Calculated properties

wurtzite MnTe (P63mc); LAK (remark: not the ground state); net magnetic moment μ 2.50 μB per atom
CV2 (Pbcn, orthorhombic), +2% axial strain in the [100] direction; PET-OMAD-S (machine-learned potential); volume per atom 10.7 Å³/atom; vs experiment: unstrained CV2 (Pbcn): volume 10.99 Å³/atom (diffraction)
ScMoN2 (R-3m, rhombohedral); RPA@r2SCAN; formation energy per atom -1.20 eV per atom
Ca2HgO3 (Immm, orthorhombic); DFT (r2SCAN); density 6.529 g/cm3; mean nearest-neighbour (NN) spacing 2.368 Å; cell length a 3.435 Å; b 4.778 Å; c lattice constant 10.19 Å; mean bond length between the Hg site and its 6 nearest neighbours 2.456 Å
C4H24Cl2N8NiO8Se4 (P-1); rVV10; lowest q = 0 optical phonon frequency ν_opt (minus sign if imaginary) 45.04 1/cm
MgMnSe2 (P-4m2, tetragonal), at a pressure of 3 GPa; hybrid DFT (HSE06); highest spin moment of any atom 4.465 μB
FrAg2CuTe2 (C2/m, monoclinic), using the FrAg2CuSe2 cell parameters; DD-RSH-CAM; calculated min. direct gap 3.409 eV
LuAgMo2O8 (P-3m1, trigonal), at a pressure of 5 GPa; hybrid DFT (HSE06); volume per atom 15.5 Å³/atom
1T-manganese ditelluride; rev-vdW-DF2; density of electronic states g(E) within roughly 0.2 eV on either side of the Fermi level 0.754 states/eV per atom; Fermi-surface average of vF 3.711 10⁵ m/s; spin polarisation in the vicinity of the Fermi level -13.32 %; GH 16.27 GPa; VRH Young's modulus 41.91 GPa; C11 66.46 GPa
Cd3MgS3Se (P4/mmm, tetragonal); hybrid DFT (HSE06); calculated energy gap 0.79 eV
Co2Pt (Cmcm, orthorhombic); MS-PBEl; density of electronic states g(E) within roughly 0.2 eV on either side of the Fermi level 0.586 states/eV per atom; spin polarisation in the vicinity of the Fermi level -54.35 %; highest spin moment of any atom 1.928 μB
LuSiO (R-3m); DFT-PBEsol (remark: doubtful); electron band mass 0.73 m_e